First-principles data

Crystal & Symmetry & Theory & Enthalpy of formation [eV per atom] & experiment \\
\hline
Sr$_{3}$(SH)$_{4}$S & C2 & r2SCAN+rVV10 & -1.25 & - \\
inverse spinel NiFe$_{2}$O$_{4}$ & P4$_{1}$22 & r2SCAN+U & -1.60 & NiFe2O4 (alloy, Fd-3m): formation enthalpy -1071 kJ/mol (298.15 K, assessed experimental thermochemistry) \\
LaGaTe$_{2}$ & R$\bar{3}$m & HSEsol & -1.14 & - \\
ordered Mg$_{0.75}$Zn$_{0.25}$Te & P$\bar{4}$3m & r2SCAN0 & -1.03 & - \\
CaMnB$_{2}$O$_{5}$ & P2$_{1}$/c & r2SCAN+U & -2.79 & - \\
Ti$_{3}$Sb & Pm$\bar{3}$n & DFT (PBEsol) & -0.43 & - \\
TaNiOs & P2$_{1}$/m & r2SCAN meta-GGA & -0.19 & - \\
Ce3CoC4 & Immm & r2SCAN meta-GGA & -0.18 & - \\
Ba$_{4}$GeAs$_{4}$ & P$\bar{4}$3n & r2SCAN+rVV10 & -1.21 & - \\
Ce5Nb2O12 & C2/m & r2SCAN meta-GGA & -3.50 & - \\
TiAsTe & Immm & r2SCAN+D4 & -0.79 & - \\
Zn4B6O12Se & I-43m & r2SCAN meta-GGA & -2.24 & - \\
ZnTaO$_{3}$ & P$\bar{1}$ & HSEsol & -2.30 & - \\
Ba$_{2}$Ni$_{2}$Zn & R$\bar{3}$m & r2SCAN+rVV10 & -0.10 & - \\
NH$_{4}$Cu$_{4}$(PO$_{3}$F)$_{4}$Cl & P4/nmm & r2SCAN+U+rVV10 & -1.77 & - \\
CaTa$_{2}$Al$_{4}$ & I4/mmm & r2SCAN meta-GGA & -0.27 & - \\
YPtSi & Pnma & r2SCAN meta-GGA & -1.28 & - \\
cubic perovskite PbHfO$_{3}$ & - & r2SCAN meta-GGA & -2.72 & - \\
Ca$_{3}$PbSe$_{4}$ & Pmmm & r2SCAN meta-GGA & -1.90 & - \\
K2LiCuF6 & Fm-3m & r2SCAN+U & -2.64 & - \\
ScCoGe & Pnma & DFT (PBEsol) & -0.80 & - \\
Hf$_{2}$TlC & P6$_{3}$/mmc & r2SCAN meta-GGA & -0.72 & - \\
LiHf$_{3}$N$_{4}$ & I4/mmm & r2SCAN meta-GGA & -1.84 & - \\
α-ZrSi & Pnma & r2SCAN meta-GGA & -0.98 & formation enthalpy -35 kcal/mol (B27 orthorhombic) \\
NbTe$_{4}$ & P4/mcc & r2SCAN+rVV10 & -0.37 & - \\
ScNi$_{4}$Zn$_{8}$ & I4/mmm & r2SCAN meta-GGA & -0.29 & - \\
BaSrNi$_{2}$O$_{6}$ & P$\bar{6}$m2 & r2SCAN meta-GGA & -1.93 & - \\
Zr$_{3}$Mn$_{4}$Ge$_{4}$ & Immm & r2SCAN meta-GGA & -0.57 & - \\
Ba$_{2}$ThTiO$_{6}$ & P4/mmm & r2SCAN meta-GGA & -3.41 & - \\
SrCoRuO$_{3}$(O$_{2}$) & P2$_{1}$/c & r2SCAN+U & -1.50 & - \\
Zn$_{2}$SiO$_{4}$-III & - & r2SCAN meta-GGA & -2.25 & Zn2SiO4 (R-3): formation enthalpy -391.3 kcal/mol (298 K) \\
Li$_{5}$NCl$_{2}$ & R$\bar{3}$m & rev-vdW-DF2 & -1.25 & - \\